Relaxed structures from a DFT study of interstitial Ni in AlAs (F-43m)

They can include metastable forms and reference structures, such as a clean host or a free molecule. Learned potentials proposed many of the starting structures, and made any amorphous part.

A periodic cell (Al27As27Ni, charge +2, atomic moments summing to 1.5 μB), relaxed in r2SCAN with forces of up to 0.21 eV/Å left:
55
Lattice="-8.5181 0 8.5181 0 8.5181 8.5181 -8.5181 8.5181 0" pbc="T T T"
Al -0.08 0.074 0.045
Al -2.834 2.841 0.029
Al -5.696 5.698 0.106
Al -2.816 0.08 2.782
Al -0.08 2.822 2.779
Al -5.683 2.85 2.875
Al -8.512 5.693 2.871
Al -2.861 5.683 2.874
Al -5.69 8.512 2.868
As -4.27 4.264 4.282
As -7.101 7.103 4.281
As -9.943 9.942 4.289
Al -5.681 0.061 5.702
Al -8.509 2.849 5.698
Al -2.862 2.849 5.691
Al -11.277 5.697 5.689
Al -5.689 5.678 5.695
Al -0.089 5.682 5.709
Al -8.512 8.513 5.692
Al -2.866 8.505 5.693
Al -5.692 11.305 5.694
As -7.103 4.263 7.113
As -9.932 7.122 7.136
As -4.277 7.099 7.11
As -12.772 9.942 7.128
As -7.118 9.94 7.126
As -9.963 12.762 7.13
Al -5.692 2.848 8.52
Al -8.509 5.685 8.522
Al -2.869 5.684 8.521
Al -11.352 8.538 8.549
Al -5.694 8.506 8.522
Al -8.528 11.366 8.544
As -9.966 4.301 9.934
As -4.298 9.959 9.929
As -12.778 12.762 9.945
As -12.764 7.121 9.967
As -7.121 7.113 9.957
As -15.614 9.939 9.954
As -9.943 9.957 9.961
As -7.114 12.767 9.976
As -9.951 15.601 9.95
Al -5.677 5.685 11.302
Al -8.534 8.536 11.371
Al -11.361 11.364 11.377
As -9.949 7.112 12.783
As -12.78 9.938 12.785
As -7.108 9.936 12.792
As -15.638 12.763 12.792
As -9.926 12.768 12.786
As -12.745 15.618 12.786
Ni -14.287 14.311 14.117
As -9.97 9.956 15.601
As -12.809 12.824 15.611
As -15.632 15.612 15.666

A periodic cell (Al27As27Ni, charge +2, net moment 2 μB), relaxed in HSE06 with forces of up to 0.16 eV/Å left:
55
Lattice="-8.5181 0 8.5181 0 8.5181 8.5181 -8.5181 8.5181 0" pbc="T T T"
Al -2.857 5.651 2.842
Al -5.707 8.505 2.814
Al -8.525 11.317 2.811
As -7.099 7.075 4.247
As -9.956 9.926 4.248
As -4.269 4.242 4.253
Al -8.524 8.501 5.631
Al -2.855 2.827 5.664
Al -5.681 5.653 5.662
Al -0.006 5.683 5.69
Al -2.83 8.509 5.691
Al -11.274 5.745 5.768
Al -5.767 11.255 5.761
As -7.102 4.24 7.082
As -9.893 7.14 7.145
As -4.265 7.076 7.08
As -12.789 9.927 7.081
As -7.158 9.876 7.136
As -9.955 12.766 7.083
Al -5.711 2.799 8.511
Al -8.534 5.616 8.505
Al -2.831 5.684 8.514
Al -11.409 8.499 8.513
Al -5.648 8.507 8.501
Al -2.83 11.315 8.515
Al -8.528 11.377 8.511
Al -5.703 14.194 8.513
Al -8.526 17.014 8.511
As -9.954 4.24 9.939
As -12.79 7.076 9.943
As -7.178 7.151 9.858
As -15.633 9.915 9.923
As -9.902 9.873 9.878
As -4.269 9.924 9.941
As -7.101 12.763 9.94
As -9.938 15.603 9.925
As -12.788 12.757 9.978
Al -5.798 5.769 11.239
Al -11.278 11.252 11.266
Al -8.53 14.195 11.334
Al -11.347 17.007 11.328
Al -8.537 8.505 11.389
Al -5.682 11.344 11.359
Ni -12.819 12.816 12.724
As -9.958 7.077 12.774
As -7.1 9.923 12.771
As -12.788 9.974 12.767
As -15.575 12.758 12.768
As -9.993 12.757 12.771
As -12.79 15.546 12.768
Al -8.528 11.315 14.21
Al -14.229 17.007 14.211
As -9.94 9.916 15.619
As -12.785 12.757 15.568
As -15.63 15.6 15.62

A periodic cell (Al27As27Ni, charge +1, net moment 1 μB), relaxed in HSE06 with forces of up to 0.15 eV/Å left:
55
Lattice="-8.5181 0 8.5181 0 8.5181 8.5181 -8.5181 8.5181 0" pbc="T T T"
Al -2.774 2.782 0.024
Al -5.694 5.689 0.041
Al -2.768 0.02 2.768
Al -5.669 2.842 2.843
Al -0.017 2.783 2.774
Al -8.506 5.665 2.848
Al -2.845 5.673 2.847
Al -5.675 8.498 2.846
As -4.256 4.257 4.261
As -7.093 7.088 4.261
As -9.926 9.934 4.264
Al -5.685 0.043 5.69
Al -8.507 2.839 5.677
Al -2.838 2.84 5.673
Al -11.284 5.708 5.666
Al -5.675 5.669 5.679
Al -0.038 5.689 5.698
Al -8.511 8.498 5.674
Al -2.842 8.499 5.678
Al -5.694 11.25 5.685
As -7.093 4.255 7.095
As -9.927 7.111 7.122
As -4.257 7.089 7.096
As -12.765 9.948 7.103
As -7.119 9.908 7.124
As -9.944 12.769 7.104
Al -5.673 2.841 8.51
Al -8.504 5.668 8.509
Al -2.847 5.665 8.511
Al -11.359 8.524 8.527
Al -5.672 8.496 8.515
Al -8.52 11.358 8.523
As -9.933 4.272 9.935
As -12.768 7.1 9.943
As -7.119 7.112 9.935
As -15.59 9.919 9.922
As -9.938 9.943 9.939
As -4.264 9.934 9.93
As -12.775 12.772 9.94
As -7.099 12.768 9.945
As -9.915 15.585 9.918
Al -5.67 5.703 11.295
Al -8.526 8.526 11.364
Al -11.357 11.353 11.361
As -9.94 7.099 12.771
As -12.769 9.921 12.771
As -7.099 9.947 12.768
As -15.681 12.748 12.781
As -9.934 12.771 12.777
As -12.752 15.695 12.759
Ni -13.755 13.74 13.768
As -9.922 9.92 15.596
As -15.605 15.616 15.609
As -12.777 12.75 15.681
Al -17.029 17.028 17.032

A periodic cell (Al27As27Ni, charge +4, net moment 4 μB), relaxed in HSE06 with forces of up to 0.13 eV/Å left:
55
Lattice="-8.5181 0 8.5181 0 8.5181 8.5181 -8.5181 8.5181 0" pbc="T T T"
Al -0.078 0.076 0.056
Al -2.805 2.839 0.055
Al -5.689 5.672 0.13
Al -2.807 0.082 2.781
Al -0.082 2.803 2.78
Al -5.69 2.856 2.869
Al -8.52 5.682 2.872
Al -2.864 5.699 2.876
Al -5.692 8.532 2.878
As -4.277 4.264 4.286
As -7.112 7.093 4.273
As -9.945 9.943 4.292
Al -5.693 0.083 5.692
Al -2.863 2.849 5.679
Al -8.516 2.856 5.696
Al -11.264 5.681 5.698
Al -5.69 5.704 5.696
Al -0.116 5.695 5.699
Al -8.51 8.531 5.691
Al -2.874 8.544 5.696
Al -5.682 11.315 5.707
As -7.102 4.265 7.108
As -9.927 7.116 7.119
As -4.272 7.105 7.113
As -12.759 9.934 7.144
As -7.119 9.942 7.113
As -9.956 12.755 7.138
Al -5.699 2.852 8.515
Al -8.507 5.702 8.521
Al -2.871 5.682 8.506
Al -5.687 8.545 8.508
Al -8.526 11.356 8.544
Al -11.346 8.52 8.559
As -7.108 7.132 9.936
As -4.293 9.968 9.939
As -12.765 12.758 9.944
As -9.95 4.316 9.953
As -12.786 7.115 9.976
As -15.606 9.943 9.955
As -9.948 9.937 9.957
As -7.132 12.756 9.975
As -9.95 15.589 9.95
Al -5.678 5.697 11.262
Al -8.539 8.532 11.361
Al -11.361 11.359 11.374
As -9.967 7.129 12.796
As -12.791 9.945 12.787
As -7.122 9.94 12.783
As -15.651 12.776 12.765
As -9.937 12.756 12.778
As -12.75 15.603 12.787
Ni -14.266 14.22 14.132
As -9.961 9.962 15.61
As -12.791 12.8 15.638
As -15.626 15.593 15.664

A periodic cell (Al27As27Ni, charge -2), relaxed in HSE06:
55
Lattice="-8.5181 0 8.5181 0 8.5181 8.5181 -8.5181 8.5181 0" pbc="T T T"
Al -5.68 5.683 0.038
Al -8.466 5.66 2.809
Al -5.662 8.477 2.824
As -4.245 4.245 4.25
As -9.923 9.924 4.25
As -7.09 7.087 4.251
Al -5.673 0.019 5.673
Al -5.668 5.663 5.675
Al -0.036 5.683 5.68
Al -8.512 8.496 5.696
Al -2.825 8.483 5.664
Al -11.348 11.337 5.685
As -7.094 4.244 7.097
As -9.959 7.076 7.08
As -4.247 7.091 7.096
As -12.752 9.905 7.108
As -7.103 9.935 7.106
As -9.911 12.749 7.098
Al -8.505 5.692 8.512
Al -17.027 8.517 8.511
Al -5.693 8.495 8.52
Al -14.167 11.336 8.49
Al -11.324 14.178 8.473
Al -11.244 8.566 8.568
Al -8.569 11.253 8.571
As -12.73 12.76 9.807
As -9.925 4.248 9.928
As -12.744 7.114 9.915
As -15.594 9.936 9.937
As -4.246 9.923 9.927
As -7.095 12.748 9.914
As -9.92 15.603 9.925
As -7.073 7.072 9.97
As -10.055 10.065 10.055
Al -8.567 8.567 11.246
Al -11.346 5.681 11.35
Al -14.112 14.115 11.309
Al -5.68 11.338 11.352
Al -17.01 11.357 11.365
Al -11.349 17.012 11.354
Al -12.044 12.034 12.047
As -9.915 7.117 12.748
As -9.81 12.771 12.738
As -12.794 9.817 12.79
As -7.108 9.908 12.753
As -15.685 12.802 12.81
As -12.786 15.686 12.789
Ni -13.392 13.36 13.399
Al -11.307 14.121 14.123
Al -14.158 11.293 14.162
Al -8.49 11.34 14.17
As -9.934 9.938 15.596
As -15.613 15.614 15.614
As -12.808 12.803 15.69
Al -11.361 11.358 17.014

A periodic cell (Al27As27Ni, charge -1, net moment 1 μB), relaxed in HSE06:
55
Lattice="-8.5181 0 8.5181 0 8.5181 8.5181 -8.5181 8.5181 0" pbc="T T T"
Al -5.687 5.68 0.034
Al -5.673 2.826 2.847
Al -8.508 5.668 2.841
Al -2.84 5.674 2.841
Al -5.668 8.507 2.847
Al -8.516 11.339 2.828
As -4.262 4.263 4.265
As -7.102 7.102 4.262
As -9.936 9.935 4.258
Al -5.678 5.68 5.681
Al -0.032 5.681 5.691
Al -14.204 8.514 5.69
Al -8.52 8.518 5.686
Al -2.844 8.507 5.671
Al -11.362 11.345 5.676
As -7.099 4.256 7.1
As -9.946 7.089 7.086
As -4.26 7.102 7.103
As -12.78 9.931 7.102
As -7.093 9.949 7.096
As -9.946 12.77 7.1
Al -8.516 5.684 8.519
Al -11.351 8.513 8.515
Al -5.682 8.515 8.522
Al -8.52 11.348 8.521
Al -2.823 11.335 8.519
Al -14.183 11.353 8.515
Al -11.356 14.187 8.51
Al -8.525 17.031 8.528
As -9.932 4.261 9.935
As -12.77 7.108 9.941
As -15.6 9.935 9.938
As -9.938 9.941 9.941
As -4.255 9.933 9.939
As -12.76 12.772 9.915
As -7.1 12.768 9.95
As -9.929 15.601 9.932
As -7.082 7.086 9.951
Al -14.158 14.164 11.348
Al -11.339 17.025 11.342
Al -8.513 8.511 11.354
Al -11.375 11.366 11.379
As -9.94 7.107 12.773
As -12.779 9.924 12.782
As -7.101 9.93 12.783
As -15.692 12.792 12.782
As -9.913 12.774 12.765
As -12.776 15.701 12.777
Ni -13.592 13.612 13.604
Al -14.168 11.353 14.176
Al -8.512 11.352 14.186
Al -11.344 14.165 14.166
As -9.933 9.934 15.6
As -15.63 15.612 15.632
As -12.778 12.79 15.698

A periodic cell (Al27As27Ni, charge +2, net moment 2 μB), relaxed in DD-RSH-CAM with forces of up to 0.13 eV/Å left:
55
Lattice="-8.5181 0 8.5181 0 8.5181 8.5181 -8.5181 8.5181 0" pbc="T T T"
Al -2.855 5.656 2.84
Al -5.707 8.495 2.813
Al -8.526 11.316 2.81
As -9.954 9.929 4.249
As -4.269 4.244 4.251
As -7.104 7.077 4.252
Al -8.525 8.504 5.629
Al -2.856 2.826 5.665
Al -5.682 5.656 5.665
Al -2.828 8.497 5.691
Al -8.525 14.196 5.69
Al -11.254 5.762 5.787
Al -5.78 11.239 5.771
As -7.103 4.243 7.083
As -4.269 7.078 7.085
As -12.79 9.927 7.083
As -7.158 9.874 7.138
As -9.954 12.762 7.082
As -9.884 7.147 7.156
Al -5.711 2.799 8.511
Al -8.534 5.609 8.505
Al -11.411 8.503 8.513
Al -5.646 8.508 8.503
Al -2.827 11.316 8.512
Al -8.528 11.378 8.509
Al -11.349 14.196 8.511
Al -5.706 14.192 8.514
Al -8.527 17.008 8.513
As -7.189 7.158 9.848
As -9.954 4.243 9.938
As -12.786 7.076 9.936
As -15.632 9.912 9.923
As -9.9 9.873 9.877
As -4.268 9.927 9.936
As -7.102 12.759 9.939
As -9.944 15.602 9.928
As -12.791 12.764 9.965
Al -5.816 5.783 11.224
Al -11.268 11.236 11.255
Al -8.527 14.193 11.333
Al -11.349 17.014 11.331
Al -8.536 8.507 11.391
Al -5.683 11.342 11.357
Ni -12.81 12.801 12.739
As -9.951 7.077 12.77
As -7.104 9.927 12.772
As -12.788 9.955 12.769
As -15.591 12.763 12.765
As -9.982 12.762 12.771
As -12.788 15.562 12.767
Al -8.53 11.316 14.211
Al -14.226 17.012 14.207
As -9.939 9.911 15.619
As -12.784 12.761 15.578
As -15.628 15.603 15.615

A periodic cell (Al27As27Ni), relaxed in DD-RSH-CAM with forces of up to 0.12 eV/Å left:
55
Lattice="-8.5181 0 8.5181 0 8.5181 8.5181 -8.5181 8.5181 0" pbc="T T T"
Al -2.778 2.77 0.027
Al -5.663 5.665 0.063
Al -2.777 0.009 2.78
Al -5.666 2.83 2.842
Al -0.022 2.769 2.781
Al -8.5 5.668 2.849
Al -2.837 5.667 2.841
Al -5.665 8.505 2.854
As -4.255 4.257 4.26
As -7.092 7.097 4.262
As -9.93 9.923 4.255
Al -5.666 0.061 5.668
Al -8.514 2.847 5.669
Al -11.317 5.666 5.673
Al -5.676 5.672 5.681
Al -0.062 5.666 5.667
Al -8.513 8.505 5.683
Al -2.851 8.508 5.669
Al -11.356 11.346 5.672
Al -5.682 11.305 5.689
As -7.1 4.257 7.1
As -9.938 7.108 7.109
As -4.259 7.101 7.095
As -12.769 9.948 7.112
As -7.121 9.928 7.123
As -9.95 12.77 7.101
Al -5.667 2.848 8.515
Al -8.51 5.679 8.516
Al -2.846 5.67 8.503
Al -11.35 8.53 8.531
Al -5.681 8.503 8.518
Al -8.531 11.353 8.533
As -9.927 4.256 9.931
As -7.105 7.105 9.948
As -15.592 9.907 9.913
As -4.254 9.922 9.931
As -12.77 12.786 9.919
As -9.902 15.592 9.905
As -12.762 7.109 9.951
As -9.959 9.967 9.961
As -7.098 12.769 9.952
Al -5.663 5.662 11.322
Al -8.53 8.53 11.353
Al -11.401 11.398 11.403
As -15.724 12.747 12.75
As -9.95 7.11 12.765
As -12.788 9.935 12.79
As -7.109 9.95 12.77
As -9.923 12.787 12.775
As -12.75 15.729 12.753
Ni -13.741 13.727 13.747
As -9.91 9.908 15.597
As -15.567 15.567 15.569
As -12.745 12.747 15.723
Al -16.997 16.995 17.001

A periodic cell (Al27As27Ni, charge +4, net moment 4 μB), relaxed in DD-RSH-CAM with forces of up to 0.10 eV/Å left:
55
Lattice="-8.5181 0 8.5181 0 8.5181 8.5181 -8.5181 8.5181 0" pbc="T T T"
Al -0.049 0.054 0.058
Al -2.806 2.796 0.059
Al -5.697 5.704 0.116
Al -2.803 0.053 2.811
Al -0.065 2.798 2.796
Al -5.7 2.866 2.846
Al -2.867 5.692 2.848
Al -8.533 5.696 2.86
Al -5.701 8.526 2.864
As -4.263 4.259 4.289
As -7.113 7.096 4.271
As -9.949 9.944 4.288
Al -5.675 0.118 5.704
Al -8.535 2.868 5.679
Al -11.27 5.706 5.691
Al -5.705 5.691 5.676
Al -0.107 5.693 5.705
Al -8.525 8.527 5.688
Al -2.873 8.518 5.677
Al -5.695 11.269 5.692
Al -11.363 11.376 5.705
As -7.102 4.261 7.124
As -9.932 7.127 7.131
As -4.267 7.082 7.122
As -7.125 9.93 7.125
As -12.763 9.961 7.132
As -9.956 12.768 7.126
Al -5.679 2.858 8.534
Al -8.532 5.693 8.517
Al -11.364 8.543 8.545
Al -5.7 8.518 8.511
Al -8.531 11.373 8.538
Al -11.361 14.203 8.537
As -7.123 7.118 9.945
As -15.607 9.945 9.946
As -12.77 12.767 9.937
As -9.949 15.611 9.946
As -9.953 4.288 9.952
As -12.775 7.126 9.971
As -4.294 9.939 9.957
As -9.95 9.957 9.954
As -7.127 12.778 9.966
Al -5.676 5.693 11.269
Al -8.545 8.544 11.352
Al -11.371 11.371 11.374
As -9.959 7.115 12.784
As -12.782 9.931 12.779
As -7.122 9.958 12.788
As -15.655 12.758 12.757
As -9.946 12.776 12.779
As -12.773 15.646 12.775
Ni -14.219 14.188 14.194
As -9.951 9.938 15.612
As -15.638 15.646 15.643
As -12.764 12.77 15.661

A periodic cell (Al27As27Ni, charge -2), relaxed in DD-RSH-CAM:
55
Lattice="-8.5181 0 8.5181 0 8.5181 8.5181 -8.5181 8.5181 0" pbc="T T T"
Al -5.676 5.68 0.032
Al -8.464 5.659 2.807
Al -5.661 8.476 2.823
As -4.245 4.245 4.25
As -7.09 7.088 4.25
As -9.921 9.924 4.252
Al -5.669 0.014 5.669
Al -5.668 5.663 5.675
Al -0.03 5.679 5.676
Al -8.512 8.494 5.697
Al -2.825 8.483 5.663
Al -11.348 11.337 5.685
As -7.095 4.244 7.098
As -9.961 7.076 7.079
As -4.247 7.092 7.096
As -12.752 9.902 7.108
As -7.104 9.935 7.107
As -9.908 12.749 7.096
Al -8.504 5.694 8.512
Al -17.027 8.516 8.511
Al -5.694 8.494 8.52
Al -14.166 11.336 8.491
Al -11.323 14.177 8.471
Al -11.242 8.568 8.57
Al -8.571 11.251 8.573
As -12.728 12.761 9.81
As -9.924 4.251 9.927
As -12.743 7.113 9.912
As -15.594 9.936 9.937
As -4.248 9.924 9.925
As -7.093 12.747 9.911
As -9.921 15.602 9.926
As -7.073 7.072 9.972
As -10.063 10.073 10.063
Al -8.568 8.569 11.245
Al -14.112 14.115 11.315
Al -11.346 5.681 11.35
Al -5.68 11.338 11.352
Al -17.016 11.356 11.363
Al -11.348 17.019 11.352
Al -12.05 12.039 12.053
As -9.912 7.116 12.747
As -9.813 12.773 12.736
As -12.796 9.821 12.791
As -7.108 9.906 12.753
As -15.681 12.794 12.804
As -12.778 15.683 12.781
Ni -13.401 13.367 13.409
Al -11.312 14.121 14.124
Al -14.161 11.297 14.165
Al -8.491 11.34 14.169
As -9.935 9.938 15.596
As -15.612 15.615 15.613
As -12.803 12.796 15.685
Al -11.36 11.357 17.019

A periodic cell (Al27As27Ni, charge -1, net moment 1 μB), relaxed in DD-RSH-CAM:
55
Lattice="-8.5181 0 8.5181 0 8.5181 8.5181 -8.5181 8.5181 0" pbc="T T T"
Al -5.685 5.677 0.034
Al -5.672 2.826 2.848
Al -8.511 5.668 2.842
Al -2.84 5.674 2.841
Al -5.667 8.509 2.849
Al -8.518 11.338 2.828
As -4.262 4.263 4.264
As -7.102 7.101 4.262
As -9.936 9.937 4.258
Al -5.677 5.679 5.68
Al -0.031 5.678 5.689
Al -14.2 8.516 5.687
Al -8.52 8.517 5.684
Al -2.846 8.508 5.671
Al -11.363 11.345 5.676
As -7.098 4.256 7.1
As -9.942 7.092 7.088
As -4.26 7.101 7.103
As -12.781 9.934 7.103
As -7.096 9.944 7.1
As -9.947 12.771 7.1
Al -8.516 5.682 8.518
Al -11.353 8.511 8.514
Al -5.68 8.514 8.523
Al -8.518 11.349 8.52
Al -2.824 11.335 8.521
Al -14.183 11.354 8.518
Al -11.358 14.187 8.513
Al -8.522 17.028 8.525
As -9.932 4.261 9.934
As -12.771 7.108 9.943
As -7.085 7.089 9.947
As -15.6 9.934 9.938
As -9.933 9.936 9.936
As -4.255 9.935 9.939
As -12.763 12.774 9.924
As -9.929 15.603 9.932
As -7.1 12.77 9.951
Al -14.165 14.172 11.349
Al -11.339 17.029 11.342
Al -8.512 8.509 11.356
Al -11.368 11.358 11.372
As -9.941 7.107 12.774
As -12.78 9.933 12.783
As -7.101 9.933 12.784
As -15.687 12.787 12.781
As -9.921 12.775 12.767
As -12.773 15.696 12.775
Ni -13.585 13.604 13.597
Al -14.176 11.351 14.183
Al -8.515 11.353 14.187
Al -11.345 14.171 14.173
As -9.933 9.934 15.601
As -15.625 15.609 15.627
As -12.777 12.787 15.693

A periodic cell (Al27As27Ni, charge -1, net moment 1 μB), relaxed in DD-RSH-CAM with forces of up to 0.13 eV/Å left:
55
Lattice="-8.5181 0 8.5181 0 8.5181 8.5181 -8.5181 8.5181 0" pbc="T T T"
Al -5.66 5.668 0.012
Al -5.666 2.826 2.843
Al -8.458 5.682 2.832
Al -2.832 5.671 2.838
Al -5.667 8.47 2.844
Al -8.506 11.312 2.809
As -9.929 9.925 4.248
As -4.256 4.262 4.262
As -7.106 7.115 4.285
Al -5.656 0.009 5.661
Al -8.494 2.848 5.671
Al -11.257 5.688 5.703
Al -5.679 5.681 5.684
Al -0.011 5.665 5.664
Al -8.535 8.518 5.702
Al -2.847 8.477 5.667
Al -5.718 11.209 5.73
Al -11.357 11.342 5.67
As -7.112 4.278 7.112
As -4.284 7.122 7.108
As -12.777 9.939 7.099
As -9.932 12.767 7.083
As -9.954 7.151 7.16
As -7.18 9.925 7.187
Al -5.672 2.844 8.492
Al -8.524 5.687 8.533
Al -2.83 5.684 8.459
Al -5.697 8.514 8.544
Al -2.806 11.31 8.507
Al -11.343 8.604 8.591
Al -8.596 11.348 8.599
As -12.781 12.821 9.836
As -9.929 4.243 9.931
As -12.753 7.099 9.927
As -15.585 9.91 9.917
As -4.247 9.926 9.931
As -7.079 12.766 9.934
As -9.912 15.588 9.914
As -7.151 7.143 9.971
As -10.075 10.093 10.081
Al -5.683 5.68 11.262
Al -8.586 8.601 11.349
Al -11.326 17.021 11.328
Al -11.601 11.608 11.597
As -9.927 7.102 12.761
As -12.807 9.869 12.799
As -7.096 9.941 12.781
As -15.67 12.74 12.779
As -9.85 12.826 12.784
As -12.751 15.67 12.764
Ni -13.313 13.269 13.311
As -9.915 9.911 15.584
As -15.589 15.593 15.589
As -12.769 12.748 15.668
Al -17.012 17 17.014

A periodic cell (Al27As27Ni, charge +1, net moment 1 μB), relaxed in HSE06:
55
Lattice="-8.5181 0 8.5181 0 8.5181 8.5181 -8.5181 8.5181 0" pbc="T T T"
Al -2.782 2.775 0.028
Al -5.657 5.67 0.045
Al -8.518 8.523 0.007
Al -2.782 0.017 2.788
Al -5.668 2.833 2.837
Al -0.018 2.778 2.788
Al -8.499 5.662 2.843
Al -2.832 5.661 2.837
Al -5.665 8.493 2.841
As -4.247 4.248 4.25
As -7.083 7.083 4.255
As -9.923 9.922 4.266
Al -5.666 0.046 5.665
Al -8.503 2.836 5.671
Al -11.317 5.67 5.675
Al -5.667 5.66 5.671
Al -0.037 5.673 5.661
Al -8.499 8.491 5.676
Al -2.835 8.494 5.67
Al -5.662 11.289 5.667
Al -11.35 11.352 5.671
As -7.089 4.251 7.09
As -9.931 7.093 7.1
As -4.251 7.084 7.087
As -12.757 9.936 7.099
As -7.094 9.923 7.096
As -9.928 12.764 7.093
Al -5.668 2.836 8.503
Al -8.504 5.665 8.503
Al -2.837 5.663 8.501
Al -11.341 8.515 8.517
Al -5.672 8.492 8.502
Al -8.509 11.345 8.512
As -9.924 4.255 9.93
As -12.75 7.098 9.939
As -7.101 7.095 9.928
As -15.585 9.916 9.923
As -9.934 9.944 9.933
As -4.263 9.92 9.93
As -12.767 12.767 9.928
As -7.092 12.762 9.934
As -9.915 15.586 9.92
Al -5.673 5.673 11.311
Al -8.517 8.516 11.341
Al -11.351 11.353 11.352
As -12.752 15.641 12.75
As -9.934 7.1 12.754
As -12.755 9.919 12.76
As -7.101 9.937 12.758
As -15.638 12.737 12.755
As -9.929 12.767 12.77
Ni -14.149 14.133 14.155
As -9.917 9.915 15.592
As -12.751 12.733 15.648
As -15.603 15.608 15.61

A periodic cell (Al27As27Ni), relaxed in HSE06 with forces of up to 0.10 eV/Å left:
55
Lattice="-8.5181 0 8.5181 0 8.5181 8.5181 -8.5181 8.5181 0" pbc="T T T"
Al -2.8 2.792 0.006
Al -5.675 5.673 0.02
Al -5.666 2.831 2.84
Al -8.503 5.667 2.846
Al -2.836 5.665 2.839
Al -5.669 8.505 2.847
Al -8.515 11.309 2.805
As -4.259 4.259 4.262
As -7.095 7.097 4.265
As -9.93 9.922 4.258
Al -5.675 0.017 5.677
Al -8.51 2.842 5.673
Al -5.678 5.675 5.682
Al -0.017 5.675 5.68
Al -8.513 8.51 5.691
Al -2.843 8.506 5.673
Al -11.354 11.348 5.669
As -7.099 4.262 7.101
As -9.948 7.1 7.103
As -4.261 7.099 7.098
As -12.769 9.943 7.102
As -7.097 9.95 7.101
As -9.942 12.766 7.098
Al -5.67 2.843 8.512
Al -8.516 5.684 8.52
Al -2.843 5.668 8.506
Al -11.354 8.522 8.527
Al -5.687 8.511 8.518
Al -8.522 11.354 8.525
As -9.928 4.252 9.935
As -12.768 7.098 9.943
As -15.592 9.919 9.921
As -4.254 9.921 9.936
As -9.948 9.952 9.95
As -12.772 12.778 9.93
As -7.095 12.765 9.944
As -9.919 15.588 9.921
As -7.102 7.101 9.951
Al -11.317 17.02 11.323
Al -8.526 8.523 11.357
Al -11.369 11.367 11.372
Al -14.191 14.186 11.351
As -9.941 7.098 12.771
As -12.777 9.928 12.779
As -7.099 9.943 12.771
As -15.683 12.769 12.755
As -9.927 12.778 12.775
As -12.767 15.677 12.764
Ni -13.728 13.72 13.733
Al -14.19 11.351 14.193
Al -11.349 14.186 14.193
As -9.92 9.92 15.597
As -15.6 15.606 15.603
As -12.752 12.764 15.688
Al -17.023 17.019 17.026

A periodic cell (Al27As27Ni, charge -1, net moment 1 μB), relaxed in HSE06:
55
Lattice="-8.5181 0 8.5181 0 8.5181 8.5181 -8.5181 8.5181 0" pbc="T T T"
Al -5.667 5.67 0.005
Al -8.471 5.675 2.829
Al -2.835 5.673 2.84
Al -5.672 8.48 2.836
As -4.261 4.261 4.265
As -7.106 7.111 4.276
As -9.931 9.931 4.252
Al -8.493 2.836 5.674
Al -11.306 5.665 5.676
Al -5.681 5.683 5.684
Al -0.002 5.67 5.67
Al -8.531 8.521 5.706
Al -2.835 8.484 5.675
Al -11.357 11.345 5.676
Al -5.684 11.288 5.689
As -7.106 4.271 7.107
As -9.961 7.124 7.133
As -4.274 7.112 7.109
As -12.777 9.93 7.096
As -7.139 9.951 7.144
As -9.928 12.766 7.087
Al -5.672 2.834 8.493
Al -8.525 5.69 8.531
Al -2.825 5.676 8.475
Al -5.701 8.52 8.537
Al -8.508 17.016 8.511
Al -11.336 8.579 8.576
Al -8.579 11.339 8.582
As -12.792 12.815 9.848
As -9.933 4.245 9.938
As -12.762 7.097 9.929
As -15.594 9.923 9.926
As -4.248 9.93 9.936
As -7.083 12.765 9.931
As -9.925 15.594 9.929
As -7.128 7.123 9.968
As -10.06 10.066 10.062
Al -5.669 5.662 11.308
Al -8.573 8.579 11.34
Al -17.008 11.341 11.353
Al -5.672 11.345 11.361
Al -11.345 17.008 11.35
Al -11.587 11.588 11.587
As -9.927 7.1 12.768
As -12.809 9.862 12.808
As -7.095 9.931 12.781
As -15.636 12.779 12.787
As -9.852 12.817 12.793
As -12.773 15.631 12.775
Ni -13.308 13.281 13.31
Al -14.18 17.028 14.183
As -9.923 9.923 15.597
As -12.784 12.779 15.641
As -15.604 15.608 15.606
Al -11.348 11.341 17.013

A periodic cell (Al27As27Ni, charge +1, net moment 1 μB), relaxed in DD-RSH-CAM:
55
Lattice="-8.5181 0 8.5181 0 8.5181 8.5181 -8.5181 8.5181 0" pbc="T T T"
Al -0.008 0.011 0.017
Al -2.78 2.769 0.032
Al -5.656 5.667 0.049
Al -2.783 0.014 2.789
Al -5.664 2.829 2.838
Al -0.019 2.774 2.789
Al -8.497 5.66 2.842
Al -2.831 5.658 2.838
Al -5.662 8.491 2.843
As -4.247 4.247 4.25
As -7.083 7.081 4.254
As -9.922 9.917 4.265
Al -5.663 0.046 5.661
Al -8.503 2.838 5.672
Al -11.315 5.672 5.676
Al -5.665 5.66 5.67
Al -0.039 5.67 5.659
Al -8.497 8.491 5.676
Al -2.836 8.492 5.669
Al -11.35 11.348 5.666
Al -5.662 11.29 5.67
As -7.087 4.252 7.089
As -9.928 7.097 7.102
As -4.25 7.082 7.087
As -12.758 9.938 7.097
As -7.097 9.922 7.099
As -9.932 12.761 7.09
Al -5.669 2.836 8.502
Al -8.504 5.665 8.501
Al -11.342 8.517 8.515
Al -5.672 8.493 8.499
Al -8.509 11.349 8.511
Al -11.353 14.181 8.499
As -9.922 4.253 9.93
As -12.747 7.098 9.939
As -7.105 7.099 9.922
As -15.584 9.916 9.926
As -9.932 9.944 9.928
As -4.261 9.915 9.93
As -12.768 12.769 9.925
As -7.089 12.758 9.937
As -9.917 15.588 9.923
Al -5.675 5.677 11.306
Al -8.516 8.519 11.338
Al -11.347 11.354 11.345
As -15.637 12.731 12.748
As -12.746 15.64 12.743
As -9.933 7.101 12.751
As -12.752 9.923 12.758
As -7.102 9.939 12.758
As -9.93 12.767 12.769
Ni -14.172 14.146 14.178
As -9.918 9.915 15.592
As -15.615 15.622 15.622
As -12.742 12.727 15.653
